Computed values

CuAu-ordered AgInSe2 (P-4m2), (001) surface by r2SCAN (remark: may be polar) → surface energy σ 0.91 J/m^2
Ru₂SeS₃ (P2₁, monoclinic), point defect P_{S} by the study of a defect (r²SCAN, against HSE06's band edges) → ΔEf of the defect at midgap under optimal growth conditions for its formation 1.01 eV, defect formation energy at mid-gap on the lowest-energy site under the most favorable growth conditions 1.01 eV
LaCuOTe (P4/nmm, tetragonal) by r2SCAN → mean atomic volume 20.5 A^3/atom
ScMnSi (P-62m, hexagonal) by r2SCAN → ρ 4.30 g/cm³, formation energy with respect to competing phases 8 meV atom⁻¹, E_coh per atom 4.64 eV atom⁻¹, DOS at the Fermi level 0.56 per eV per atom [experimental value: density = 4.44 g/cm³ (Fe2P type, X-ray density, X-ray diffraction)]
La₂₈IrPd₁₁ (Cm, monoclinic) by r2SCAN (remark: the magnetic order is undecided) → net magnetic moment μ 0.01 Bohr magnetons per atom
Cu₃₂Hg₁₅CrO₆₄ (I-4, tetragonal) by r²SCAN+U → ρ 8.28 g/cm³, formation energy with respect to competing phases 83 meV atom⁻¹, DOS at the Fermi level 0.08 per eV per atom
Rh₂CuZn₃ (Cmmm, orthorhombic) by r²SCAN+rVV10 → E_form -0.40 eV atom⁻¹
ZrVMo (Imma, orthorhombic) by r2SCAN (remark: 64% if the elements aren't told apart) → largest {hkl} Wulff area fraction 28.9 %
Sr₃MoO₆ (R-3, rhombohedral) by r²SCAN+rVV10 → ρ 4.79 g/cm³, formation energy with respect to competing phases 44 meV atom⁻¹, E_coh per atom 5.77 eV atom⁻¹
Li₂FeI₄ (Pnma, orthorhombic) by r2SCAN → ρ 4.23 g/cm³, formation energy with respect to competing phases 48 meV atom⁻¹, E_coh per atom 2.75 eV atom⁻¹
ZnSnSbAs (Cc, monoclinic) by r²SCAN+rVV10 → mean atomic volume 27.9 A^3/atom
Ag₂InAlSe₄ (I-4, tetragonal) by r²SCAN+rVV10 → incompressibility 57 GPa
K₂MnO₄ (Pnma, orthorhombic) by HSE06 → computed direct gap Eg^dir 1.83 eV
spinel ZnGa₂O₄ by HSE06 → E_form -1.89 eV atom⁻¹
(111) Co₃Al₃Si₄ surface (Im-3m, cubic) by RPBE → adsorption energy of atomic oxygen at the GGA-RPBE level -1.34 eV, adsorption energy of atomic nitrogen at the GGA-RPBE level -0.75 eV, RPBE adsorption energy difference E_ads(N) − E_ads(O) 0.582 eV
K₂CuNbSe₄ (Fddd, orthorhombic) by r2SCAN → ρ 3.88 g/cm³, formation energy with respect to competing phases -4 meV atom⁻¹, E_coh per atom 3.88 eV atom⁻¹
NdCo2Ge2 (I4/mmm) by r2SCAN → ρ 8.13 g/cm³, formation energy with respect to competing phases -36 meV atom⁻¹, DOS at the Fermi level 0.54 per eV per atom
Ca₂Bi₁₀O₁₇ (P1, triclinic) by G0W0 from r²SCAN (with r²SCAN's spin-orbit coupling added) → computed G0W0+SOC direct band gap 3.59 eV, computed difference between the direct and fundamental band gaps (G0W0+SOC) 0.07 eV
(001) Zr₄SiAs surface (Pmc2₁, orthorhombic) by r2SCAN → surface energy σ 1.71 J/m^2
LaAc4Pt4 (C2/m), (31-2) surface by r2SCAN → surface energy σ 0.66 J/m^2
SrCaMgSi₂O₇ (P2₁, monoclinic) by DD-r²SCANH with spin-orbit coupling → computed energy gap 8.44 eV
SbPO₄ (P2₁/m, monoclinic) by rev-vdW-DF2 → ρ 4.38 g/cm³, formation energy with respect to competing phases -70 meV atom⁻¹ [experimental value: density = 4.45 g/cm³ (X-ray density)]
AgGaTeSe (I2₁2₁2₁, orthorhombic) by HSE06 → computed energy gap 1.33 eV
(010) Sm₃Co₂Ge₃ surface (Cmcm, orthorhombic) by r2SCAN → surface energy σ 0.85 J/m^2
(102) In₂BiAs surface (I-42d, tetragonal) by r2SCAN (remark: on (102), next to As and In) → final-state energy for H₂ dissociation onto adjacent sites (r2SCAN) 0.16 eV
(0001) MgMn₆Sn₆ surface (P6/mmm, hexagonal) by r2SCAN (remark: on (0001), O next to Mg and Mn, H to Mn) → final-state energy for H₂O dissociation onto adjacent sites (r2SCAN) -1.83 eV
Ba₂Lu₂O₅ (Ima2, orthorhombic) by HSE06 → computed direct gap Eg^dir 3.79 eV
InAl₂Sb₃ (Cc, monoclinic) by HSEsol → net magnetic moment μ 0.00 Bohr magnetons per atom
YSc₅Pd₆ (P4/mmm, tetragonal) by r2SCAN → incompressibility 117 GPa
Rb₂Zn₃F₈ (C2/m, monoclinic) by a hybrid's calculation of manganese's light (HSE06 ΔSCF on r²SCAN+U's structure, scaled to measurement) → luminescence energy of divalent manganese 2.044 eV
CrNi6Cu (P4/mmm), (113) surface by r2SCAN → work function 4.69 eV
ilmenite-type MgSnO3 (R-3), face: (0 0 1), atoms: as cut by a search for surface states (r²SCAN) → computed band gap at the surface 2.24 eV